La3Ge2N3O4 [No. 71] was studied in MACE-MPA-0 (machine-learned potential), where its B0 equals 156 GPa.
PbGeCO [No. 156] was studied in DFT-PBEsol, where its mean magnitude of the group velocity on the Fermi surface equals 2.964 10⁵ m/s.
VWN2 [No. 25] (-2.4% uniaxial strain parallel to [001]) was studied in LAK, where its density of states N(E) averaged over approximately EF ± 0.2 eV equals 0.476 states/eV per atom, its mean magnitude of the group velocity on the Fermi surface equals 4.037 10⁵ m/s, its strain energy equals 11.14 meV/atom and its uniaxial stress (+ tensile, − compressive) equals -15.23 GPa.
Within DFT-PBEsol, a sheet of SnSb2S2Te2 (+0.5% biaxial strain in its plane) (remark: without LO-TO splitting) is found to have a highest phonon wavenumber at q = 0 (without LO–TO splitting) of 236 cm-1.
MoVN2 [No. 25] was studied in DFT-PBE, where its crystallographic density Dx equals 7.715 g/cm³, its mean NN distance equals 2.112 angstrom, its cell parameter a equals 2.742 angstrom, its lattice constant b equals 2.820 angstrom, its c-axis length equals 4.867 angstrom and its mean bond length between the Mo site and its 6 nearest neighbours equals 2.149 angstrom.
Within DFT-PBE, Tl6TeO6 [No. 148] (+0.75% uniaxial strain parallel to [1-100]) is found to have a strain energy of 0.022 meV/atom and a uniaxial stress (+ tensile, − compressive) of 0.076 GPa.
Within DFT-PBEsol, HfW [No. 221] (+1.6% isotropic strain within the (110) plane) is found to have a theoretical E_gap of 0.00 eV.
WMo7N8 [No. 156] was studied in DFT-PBE, where its atomic volume equals 10.2 A^3/atom.
Nb4AsP3 [No. 25] (+2% isotropic strain within the (001) plane) was studied in PET-OMat-S (machine-learned potential), where its strain energy equals 13.83 meV/atom and its mean biaxial stress (tension positive) equals 6.394 GPa.
Within SevenNet-l3i5 (machine-learned potential), Fe2CoAu [No. 123] (-4.5% isotropic strain within the (110) plane) (remark: doubtful: it relaxed to a cell whose proportions differ from the given one's by over 8%) is found to have an atomic volume of 12.9 A^3/atom.
HfTa3O8 [No. 65] was studied in DFT-PBE (remark: doubtful), where its density of states N(E) averaged over approximately EF ± 0.4 eV equals 0.809 states/eV per atom.
Zr4CAs4 [No. 139] (+4.5% biaxial strain parallel to (001), zero out-of-plane strain) was studied in DFT (LDA), where its theoretical E_gap equals 0.00 eV.
Within PET-MAD-S 1.6 (machine-learned potential), ferroelectric lithium metatantalate (-1% uniaxial strain parallel to [11-20]) is found to have a strain energy of 0.674 meV/atom and a uniaxial stress (+ tensile, − compressive) of -2.061 GPa.
Within MACE-MPA-0 (machine-learned potential), ScGa3B3 [No. 160] is found to have an E_f of 0.23 eV per atom.
As measured, unstrained InN (P63mc) has a volume of 15.39 Å³/atom (diffraction). Within DFT (LDA), rock-salt indium mononitride (-2.25% isotropic strain within the (001) plane) is found to have an atomic volume of 12.0 A^3/atom.
As measured, K3NaCr2O8 (P-3m1) at ambient pressure has a volume of 15.96 Å³/atom (diffraction). Within PET-OMat-S (machine-learned potential), K3NaCr2O8 [P-3m1] (at 3 GPa) is found to have an atomic volume of 15.3 A^3/atom.